r²SCAN gives cesium tetrachlorocuprate (#62) a cell volume per atom of 33.1 Å³ per atom. Experiment gives it a volume of 32.88 Å³/atom (diffraction).

HSEsol predicts that K₂Se₆Sn₂Zn (#130) has a lattice parameter a of 8.182 angstrom and a cell length c of 19.483 angstrom. Experimentally, it has a = 8.151, c = 19.57 Å (293 K, diffraction).

optB88-vdW predicts that mercury indium sulfide thiospinel has a calculated bandgap energy of 0.23 eV. In experiments on it, the band gap is 2.0 eV (spinel, 300 K, direct, optical).

LDA predicts that Ca(OH)2 (P-3m1) (remark: without LO-TO splitting) has a highest-frequency Γ mode without LO–TO splitting of 3626 1/cm. When it is measured, the highest zone-centre phonon is 3645 cm⁻¹ (brucite type, powder, infrared spectroscopy).

r²SCAN+rVV10 gives cerium nitride (#225) a Ce spin moment of 0.56 μ_B.

MS2 gives B20 iron germanide a speed of sound for longitudinal waves of 5.95 km/s, a transverse speed of sound of 3.53 km/s and a θ_D of 506 K. In experiments on FeGe (P213), the Debye temperature is 390 K (cubic B20, single crystal, calorimetric, low-temperature specific heat).

AM05 gives pyrochlore lanthanum hafnate (#227) a lattice parameter a of 10.718 angstrom. When La2Hf2O7 (Fd-3m) is measured, a = 10.773 Å (cubic pyrochlore, 300 K, powder XRD Rietveld).

MS2 gives Mo (Im-3m) an isotropic modulus of rigidity of 132 GPa, a Young's modulus of a randomly oriented polycrystal of 341 GPa, an orientation-averaged Poisson's ratio of 0.297, a C11 of 501 GPa, a C12 of 169 GPa and a C13 of 169 GPa. In experiments on Mo (Im-3m), the shear modulus is 117 GPa (297 K), the Young's modulus is 329 GPa (fibre), the Poisson's ratio is 0.31 (polycrystal, arc-cast), the C11 is 460 GPa (single crystal, 293 K, ultrasonic) and the C12 is 163 GPa (body-centered cubic, quoted earlier experiment).